First-principles data

LiNiF3 (No. 148) by PBE+U => lattice constant a 5.128 Å, lattice constant c 14.04 Å
TiCu3O4 (No. 10), at a pressure of 4.5 GPa by r2SCAN => lattice constant a 5.326 Å, lattice constant b 2.932 Å, lattice constant c 5.994 Å, density 5.653 g/cm³, mean distance to the nearest neighbour 1.857 Å, shortest distance from O to its first shell of neighbours 1.788 Å
low quartz (SiO2), (0001)-plane biaxial strain: -1% by PBEsol => lattice constant a 4.909 Å, lattice constant c 5.464 Å, density 2.625 g/cm³, mean distance to the nearest neighbour 1.620 Å, shortest distance from Si to its first shell of neighbours 1.620 Å, longest distance from Si to its first shell of neighbours 1.625 Å [experimental value: unstrained SiO2 (P3121): a = 4.921, c = 5.416 Å (diffraction); unstrained SiO2 (quartz, P3121): density = 2.6 g/cm³ (citrine variety)]
ordered Mg0.6Zn0.4O (No. 166) by PBE => lattice constant a 3.031 Å, lattice constant c 37.09 Å, density 4.788 g/cm³, mean distance to the nearest neighbour 2.135 Å, shortest distance from O to its first shell of neighbours 2.119 Å, longest distance from O to its first shell of neighbours 2.166 Å
BiSb5Te9, sheet by PBE => lattice constant a 4.329 Å, lattice constant b 22.54 Å, mean distance to the nearest neighbour 3.052 Å, height between the outermost atoms 7.493 Å, shortest distance from Te to its first shell of neighbours 2.995 Å, longest distance from Te to its first shell of neighbours 3.255 Å
HfZrTi2Si8 (Cm), +0.5% biaxial strain in the (001) plane by PBE => lattice constant a 7.272 Å, lattice constant b 7.278 Å, lattice constant c 7.298 Å, density 5.240 g/cm³, mean distance to the nearest neighbour 2.548 Å, shortest distance from Si to its first shell of neighbours 2.414 Å
GaAl2Sb2As (No. 44), (001)-plane biaxial strain: +1.5% by r2SCAN => lattice constant a 4.319 Å, lattice constant b 12.93 Å, lattice constant c 5.912 Å, density 4.447 g/cm³, mean distance to the nearest neighbour 2.549 Å, shortest distance from Ga to its first shell of neighbours 2.545 Å
ordered Hg0.5Zn0.5S (No. 156) by PBEsol => lattice constant a 3.948 Å, lattice constant c 6.578 Å, density 6.173 g/cm³, mean distance to the nearest neighbour 2.378 Å, shortest distance from S to its first shell of neighbours 2.311 Å, longest distance from S to its first shell of neighbours 2.518 Å
Ta2O5 (No. 55) by LDA => lattice constant a 5.638 Å, lattice constant b 11.71 Å, lattice constant c 3.533 Å, density 6.292 g/cm³, mean distance to the nearest neighbour 1.857 Å, shortest distance from Ta to another atom 1.816 Å [experimental value: Ta2O5 (phase not stated): density = 8.2 g/cm³ (given as specific gravity)]
ordered ZnS0.25Se0.25Te0.5 (No. 6) by PBE => lattice constant a 7.216 Å, lattice constant b 4.172 Å, lattice constant c 7.221 Å, density 5.086 g/cm³, mean distance to the nearest neighbour 2.473 Å, β of the conventional cell 109.5 °
Co8SiGe3 (Imm2) by PBEsol => lattice constant a 3.923 Å, lattice constant b 9.812 Å, lattice constant c 6.795 Å, density 9.108 g/cm³, mean distance to the nearest neighbour 2.316 Å, shortest distance from Ge to its first shell of neighbours 2.265 Å
wurtzite ZnS (No. 186), initially wurtzite by PBE => lattice constant a 3.843 Å, lattice constant c 6.302 Å, density 4.016 g/cm³, mean distance to the nearest neighbour 2.355 Å, shortest distance from Zn to another atom 2.355 Å [experimental value: a = 3.811, c = 6.234 Å (wurtzite, 300 K), density = 4.09 g/cm³ (wurtzite 2H, X-ray density)]